First-principles data

| compound | space group | system | method | remark | result | experiment |
|---|---|---|---|---|---|---|
| monoclinic Hf<sub>3</sub>Se<sub>6</sub>TaTe<sub>2</sub> | No. 10 | - | r2SCAN meta-GGA | doubtful: it includes the strain energy of another functional's geometry | heat of formation -1.24 eV atom⁻¹ | - |
| rhombohedral ordered InSe<sub>0.75</sub>S<sub>0.25</sub> | No. 160 | at 1.5 GPa | rVV10 | - | lowest optical-branch frequency at the BZ center (negative for an imaginary mode) 25.11 1/cm | - |
| trigonal Hf<sub>2</sub>SeTe<sub>5</sub>Zr | No. 156 | at 8 GPa | DFT-LDA | - | volume 23.2 Å^3/atom | - |
| hexagonal Hf<sub>3</sub>Sn | No. 194 | - | vdW-DF3-opt1 | - | volume 21.0 Å^3/atom | - |
| CoSn2 | Fm-3m | +0.5% biaxial strain in the (001) plane | HSE06 hybrid DFT | - | DOS within ~0.2 eV of E<sub>F</sub> 0.416 states/eV per atom; mean Fermi velocity ⟨v<sub>F</sub>⟩ 7.901 10⁵ m/s; energy relative to the unstrained structure 0.571 meV per atom; mean biaxial stress (tension positive) 0.965 GPa | - |
| FrNiH | Cmcm | on the lattice of FrPdH | HSE06 hybrid DFT | doubtful | theoretical E<sub>gap</sub> 0.64 eV | - |
| cubic Cu<sub>4</sub>InSn | No. 216 | - | PET-MAD-S 1.6 (machine-learned potential) | - | heat of formation 0.05 eV atom⁻¹ | - |
| orthorhombic ordered Hg<sub>0.75</sub>Zn<sub>0.25</sub>Se<sub>0.5</sub>Te<sub>0.5</sub> | No. 25 | - | AM05 | - | heat of formation -0.28 eV atom⁻¹ | - |
| B4AlP3As2 | R3m | - | r2SCAN meta-GGA | - | theoretical lowest direct band-gap energy E<sub>dir</sub> 1.745 eV | - |
| cubic Ru<sub>2</sub>WZn | No. 225 | - | DFT (PBEsol) | - | DOS within ~0.2 eV of E<sub>F</sub> 0.159 states/eV per atom; mean Fermi velocity ⟨v<sub>F</sub>⟩ 4.982 10⁵ m/s; orientationally averaged unscreened plasma frequency 2.861 eV; orientationally averaged ρλ figure of merit 32.73 10⁻¹⁶ Ω m² | - |
| tetragonal Al<sub>2</sub>Co<sub>3</sub>Ti | No. 123 | - | DFT (PBEsol) | without LO-TO splitting | top zone-centre optical mode 399 1/cm | - |
| rhombohedral Al<sub>4</sub>CuMo | No. 166 | - | DFT (PBEsol) | without LO-TO splitting | top zone-centre optical mode 352 1/cm | - |
| AsBr6Li2Rb | R-3, rhombohedral | keeping the RbLi2SbBr6 lattice | r2SCAN meta-GGA | - | lowest optical-branch frequency at the BZ center (negative for an imaginary mode) 37.14 1/cm; orientationally averaged electronic relative permittivity ε<sub>r</sub>,∞ 3.175; zero-frequency electronic refractive index (directional average) 1.782; Δn (n<sub>e</sub> − n<sub>o</sub>) -0.240 | - |
| hexagonal Ni<sub>5</sub>Pt | No. 187 | +1.5% biaxial strain in the (0001) plane, other dimensions held | PET-OMat-S (machine-learned potential) | - | energy relative to the unstrained structure 7.949 meV per atom; mean biaxial stress (tension positive) 6.854 GPa | - |
| orthorhombic Cu<sub>2</sub>HgSe<sub>2</sub>Te<sub>2</sub>Zr | No. 42 | +2% biaxial strain in the (100) plane | Hartree-Fock | - | theoretical lowest direct band-gap energy E<sub>dir</sub> 7.155 eV | - |
| rhombohedral AlCdSSb | No. 160 | - | MACE-MPA-0+D3(BJ) (machine-learned potential) | without LO-TO splitting | top zone-centre optical mode 394 1/cm | - |
| cubic AuHfLi<sub>2</sub> | No. 216 | - | SevenNet-l3i5 (machine-learned potential) | - | heat of formation -0.14 eV atom⁻¹ | - |
| Rb2SiGeH6 | Pm | - | HSE06 hybrid DFT | - | highest Gamma-point phonon wavenumber of the calculated cell 1956 1/cm; ΔH<sub>mix</sub> relative to RbSiH<sub>3</sub> (P21/m) and RbGeH<sub>3</sub> (P21/m) 0.206 meV per atom | - |
| Li2SnGeS4 | I-42m | - | HSE06 hybrid DFT | - | heat of formation -0.81 eV atom⁻¹ | - |
| RhMn | Pm-3m | - | MS2 | - | DOS within ~0.2 eV of E<sub>F</sub> 0.670 states/eV per atom; mean Fermi velocity ⟨v<sub>F</sub>⟩ 4.535 10⁵ m/s; DOS spin polarization near E<sub>F</sub> 79.49 %; largest single-site spin moment (m<sub>max</sub>) 3.496 μ_B | RhMn (tetragonal CuAu (L1_0) type, P4/mmm): ordered moment = 2.3 μB (for Mn, 77 K, neutron diffraction) |
| orthorhombic IrSiY<sub>2</sub> | No. 38 | - | r2SCAN meta-GGA | - | λ 0.553; electron mean free path (EMFP) at 300 K 3.547 nm | - |
| rhombohedral BaTiO3 | R3m | - | rigid-ion Morse (force field) | doubtful | volume 12.8 Å^3/atom | volume = 12.84 Å³/atom (diffraction) |
| hexagonal Ti | No. 191 | +1.5% uniaxial strain along [0001] | HSEsol | - | theoretical E<sub>gap</sub> 0.00 eV | unstrained Ti (P63/mmc): band gap = 0 eV (a metal, no gap) |
| SrRu2GeAs | I4mm | - | HISS | without LO-TO splitting | top zone-centre optical mode 296 1/cm | - |
| orthorhombic SSiTe | No. 46 | - | r2SCAN+D4 | doubtful: the cell and its end members may not have kept one structure | ΔH<sub>mix</sub> relative to SiS<sub>2</sub> (Ibam) and SiTe<sub>2</sub> (Ibam) 32.62 meV per atom | - |
| GaAlBSb3 | C2221 | - | PET-MAD-S 1.6 (machine-learned potential) | - | lowest optical-branch frequency at the BZ center (negative for an imaginary mode) 69.91 1/cm; average κ<sub>L</sub> at 300 K 31.49 W/(m·K); direction-averaged lattice contribution to the thermal conductivity at 300 K with every element isotopically pure 32.34 W/(m·K) | - |
| monoclinic ordered AgIn<sub>0.5</sub>Ga<sub>0.5</sub>SeTe | No. 5 | +3% biaxial strain in the (001) plane | HSE06 hybrid DFT | - | cell length a 9.153 Å; cell length b 12.31 Å; lattice constant c 6.230 Å; theoretical density 5.513 g/cm^3; ⟨d<sub>NN</sub>⟩ 2.605 Å; minimum distance from Se to its nearest neighbors 2.473 Å | - |
| InGaTe3 | Cmc21 | - | r2SCAN+rVV10 | doubtful: it includes the strain energy of another functional's geometry | heat of formation -0.37 eV atom⁻¹ | - |
| MgScIrNi | F-43m | - | mBEEF | - | heat of formation -0.58 eV atom⁻¹ | - |
| orthorhombic ordered Ga<sub>0.5</sub>Al<sub>0.5</sub>P<sub>0.5</sub>Sb<sub>0.5</sub> | No. 25 | +2% biaxial strain in the (010) plane | PET-MAD-S 1.6 (machine-learned potential) | - | energy relative to the unstrained structure 7.394 meV per atom; mean biaxial stress (tension positive) 2.391 GPa | - |
| Cs4Mg2Pb2As3P | Fmm2 | - | HSE06 hybrid DFT | - | theoretical E<sub>gap</sub> 0.00 eV | - |
| trigonal SSe<sub>3</sub>SnZr | No. 156 | - | sX-LDA | - | theoretical lowest direct band-gap energy E<sub>dir</sub> 1.584 eV | - |